With PBE0, we obtain for potassium hexafluoroantimonate [F-43m] a volume per atom of 21 Å^3/atom.

Calculations on nadorite (ClO2PbSb) with HSE06+D3 yield a volume per atom of 18 Å^3/atom. When it is measured, the volume is 18.69 Å³/atom (diffraction).

Calculations on orthorhombic samarium manganite with r2SCAN+U yield a volume per atom of 12 Å^3/atom. Experimentally, it has a volume of 11.73 Å³/atom (diffraction).

Calculations on ordered CsCaBr0.5Cl2.5 [I4/mmm] with r2SCAN+rVV10 yield a volume per atom of 32 Å^3/atom.